First-principles data

Compound  Space group  System  Functional  Remark  Result  measured
Ni5Pt2Fe3  P4/mmm, #123  Al atom occupying a Ni lattice site (site 2 of 3), 10% Al substitution  DFT-PBEsol  -  density of states within about 0.4 eV of the Fermi level 1.041 states/eV per atom; spin polarisation near the Fermi level -38.66 %; net spin moment of the cell 21.75 μB; largest spin moment on one atom 2.737 μB  -
AlGaCo2Ir2Ti2  P-4m2, #115  Nb atom occupying a Ti lattice site (site 1 of 2), substituted fraction x = 1/8  DFT-r2SCAN  -  lattice constant a 4.251 Å; lattice constant c 6.021 Å; mean distance from the doped site to its 8 nearest neighbours 2.626 Å; change in volume per atom 0.930 %  -
La3AlO  Pm-3m  -  MACE-MPA-0 (machine-learned potential)  -  bulk modulus 69 GPa  -
Mg2Zn3STe4  R3m  -  PET-OMat-S+D3(BJ) (machine-learned potential)  -  shear modulus (Hill average) 16.78 GPa; Young's modulus (Hill average) 44.97 GPa; elastic constant C11 74.88 GPa; elastic constant C12 35.73 GPa; elastic constant C13 29.91 GPa; elastic constant C33 81.25 GPa  -
SrNbO3  I4/mcm  (100) surface, 5.7 Å film  DFT-PBEsol  -  surface energy 1.33 J/m2  -
YbMnSb2  P4/nmm  Cd substituting for Sb (8-fold site), 1 in 16  DFT (LDA)  doubtful  net spin moment of the cell 0.134 μB; largest spin moment on one atom 2.980 μB  -
ordered Cd0.8Zn0.2Te  Cm, #8  -  PET-MAD-S 1.6 (machine-learned potential)  -  shear modulus (Hill average) 14.31 GPa; Young's modulus (Hill average) 38.28 GPa; Poisson's ratio (Hill average) 0.338; longitudinal speed of sound in a polycrystal 3.209 km/s; transverse speed of sound in a polycrystal 1.588 km/s; elastic Debye temperature 164.2 K  -
AgV2S4  Imm2, #44  -  PBEsol+DMFT  -  largest lasting moment of a d shell in the paramagnet 0.496 μB; largest instantaneous moment of a d shell 1.848 μB; mass enhancement of the quasiparticles 1.562  -
Cs2NaFeCl6  I4/mmm  -  DFT-r2SCAN  -  theoretical widest gap near the Fermi level 1.657 eV; theoretical gap between filled and empty levels 1.657 eV  Cs2NaFeCl6 (cubic ordered double perovskite, Fm-3m): band gap 2.48 eV (single crystal, 90 K, optical absorption)
L12 Ir3Ti  Pm-3m, #221  vanadium atom occupying an Ir lattice site, substituted fraction x = 1/24  DFT-PBEsol  -  density of states within about 0.4 eV of the Fermi level 0.751 states/eV per atom  -
CuAs2Se  P3m1, #156  two-dimensional crystal, layer number N = 1  HSE06+D3(BJ)  doubtful: it includes the strain energy of another functional's geometry  formation energy 0.27 eV/atom  -
CaLa2HfO6  P21/c  -  DFT-r2SCAN  -  electron effective mass 2.13 m_e  -